DFT results

LDA run on trigonal ordered Hg0.5Zn0.5Te in P3m1, #156 finished: enthalpy of formation = -0.26 eV per atom
LDA run on orthorhombic FeNi3B2 in Fmm2, #42 finished: total magnetic moment per atom = 0.32 μB/atom
CHGNet 0.3.0+D3(BJ) (machine-learned potential) run on tetragonal CdSnO2 in P4mm, #99, at 2 GPa (remark: doubtful: it relaxed to a cell whose proportions differ from the given one's by over 8%; without LO-TO splitting) finished: ω_max(Γ) = 359 cm-1
PBE run on inverse spinel Fe3O4, +1.2% biaxial strain in the (001) plane (remark: not the ground state) finished: highest spin magnetic moment among all atomic sites = 3.882 μ_B, total energy per atom referenced to zero strain = 1.114 meV per atom, average in-plane stress (tensile positive) = 1.765 GPa [experimental value: unstrained Fe3O4 (Fd-3m): ordered moment = 4 μB (powder, for Fe, 298 K, A (tetrahedral) site, room temperature uncertain)]
revPBE run on tetragonal ordered Hf0.25Zr0.75S2 in P-4m2, #115 finished: enthalpy of formation = -1.25 eV per atom
PET-OMat-S (machine-learned potential) run on tetragonal Sr2CrVO6 in P4/mmm, #123, P4/mmm order with 33% unlike pairs finished: volume = 11.9 Å^3/atom
PBEsol run on tetragonal AgHgO in P4/mmm, #123, at 2.5 GPa finished: volume = 16.9 Å^3/atom
PBE run on trigonal Si6GeC5 in P31m, #157, -3% uniaxial strain along [11-20] finished: volume = 11.7 Å^3/atom
PBEsol run on orthorhombic TiNiAl2 in Pmc21, #26, +2% biaxial strain in the (100) plane finished: volume = 14.4 Å^3/atom
r2SCAN run on NbW2Si6 in C222, +2% uniaxial strain along [100] finished: volume = 13.9 Å^3/atom
PBE run on LaYAl2O6 in I-42m, +3% biaxial strain in the (100) plane finished: electron effective mass = 0.66 m_e
MACE-MPA-0 (machine-learned potential) run on C14 SrMg2 in P63/mmc, on the lattice of BaMg2 (remark: without LO-TO splitting) finished: ω_max(Γ) = 191 cm-1
PBE run on hexagonal BaSrMn2O6 in P-6m2, #187 (remark: not the ground state) finished: calculated band gap = 0.27 eV
PBE run on Ni4GeSi3 in Pm, +0.8% uniaxial strain along [001] finished: a = 5.211 Å, lattice parameter b = 3.392 Å, cell length c = 5.718 Å, mass density = 6.434 g/cm³, ⟨dNN⟩ = 2.304 Å, shortest Si–neighbor distance in the first coordination shell = 2.281 Å
r2SCAN run on cubic Li2AuSn in F-43m, #216, -1.2% biaxial strain in the (111) plane finished: a = 6.435 Å, mass density = 8.215 g/cm³, ⟨dNN⟩ = 2.772 Å, shortest Au–neighbor distance in the first coordination shell = 2.770 Å, longest Au bond length in the first coordination shell = 2.836 Å, (111) out-of-plane strain = 0.545 % [experimental value: unstrained Li2AuSn (F-43m): a = 6.438 Å (diffraction)]
r2SCAN run on SmBCO (Ba2SmCu3O7) finished: calculated band gap = 0.00 eV
PBEsol run on karrooite (MgTi2O5), at 3 GPa finished: volume = 11.1 Å^3/atom [experimental value: MgTi2O5 (Cmcm) at ambient pressure: volume = 11.37 Å³/atom (diffraction)]
WC run on hexagonal Ru3Ni in P-6m2, #187, +3% biaxial strain in the (0001) plane finished: N(E) within ~0.2 eV of EF = 1.018 states/eV per atom, mean Fermi velocity ⟨vF⟩ = 3.963 10⁵ m/s, total energy per atom referenced to zero strain = 41.96 meV per atom, average in-plane stress (tensile positive) = 16.28 GPa
r2SCAN run on orthorhombic TiMoCo2Si2 in Pmc21, #26 (remark: doubtful: it includes the strain energy of another functional's geometry) finished: enthalpy of formation = -0.64 eV per atom
PET-MAD-S 1.6 (machine-learned potential) run on tetragonal Ba4BiSb in I4mm, #107, -2.4% biaxial strain in the (001) plane finished: total energy per atom referenced to zero strain = 7.915 meV per atom, average in-plane stress (tensile positive) = -1.249 GPa
PBE+D3(BJ) run on tetragonal AuBiO2 in P4mm, #99 (remark: doubtful) finished: N(E) within ~0.2 eV of EF = 0.152 states/eV per atom
SevenNet-0 (machine-learned potential) run on monoclinic SiSnGe2O8 in P2/m, #10 finished: wavenumber of the lowest-lying optical phonon at the Brillouin zone centre (negative if imaginary) = 135.4 cm-1
HSE06@PBE run on ZnO in P42/mnm finished: calculated band gap = 2.47 eV [experimental value: ZnO (P63mc): band gap = 3.2 eV (bulk)]
CHGNet 0.3.0 (machine-learned potential) run on trigonal YbReMnSb2 in P3m1, #156, at 1 GPa (remark: doubtful: it relaxed to a cell whose proportions differ from the given one's by over 8%) finished: volume = 22.5 Å^3/atom
PET-MAD-S 1.6 (machine-learned potential) run on orthorhombic ordered Zr0.25Ti0.75Si in Pmmm, #47 finished: wavenumber of the lowest-lying optical phonon at the Brillouin zone centre (negative if imaginary) = -108.9 cm-1
MACE-MPA-0 (machine-learned potential) run on Sr2ZrRuO6 in P4/mmm (remark: not the ground state) finished: volume = 13.8 Å^3/atom
HSE06@PBE run on β-Si3N4, +1.2% biaxial strain in the (0001) plane finished: calculated min. direct gap = 6.115 eV [experimental value: unstrained Si3N4 (γ, spinel, Fd-3m): band gap = 5.05 eV (direct)]
HSE06 run on ScAlO3 in R32 finished: calculated min. direct gap = 6.465 eV
MACE-MPA-0 (machine-learned potential) run on cristobalite-type BPO4 in I-4, #82 finished: bulk modulus B = 56 GPa [experimental value: bulk modulus = 56 GPa (powder, high-pressure X-ray diffraction)]
PBE run on AlN, on the lattice of GaN finished: calculated min. direct gap = 3.259 eV [experimental value: unstrained AlN (P63mc): band gap = 6.1 eV]
PBE run on tetragonal La2CoAlO6 in P4/mmm, #123, +1% biaxial strain in the (100) plane (remark: doubtful: the k-mesh, or the interpolation on it, may be too coarse) finished: total magnetic moment per atom = 0.02 μB/atom
GFN1-xTB (tight binding) run on Ga3AlAs4 in R3m, +4.5% uniaxial strain along [1-100], other dimensions held finished: total energy per atom referenced to zero strain = 13.87 meV per atom, tension-positive uniaxial stress = 4.051 GPa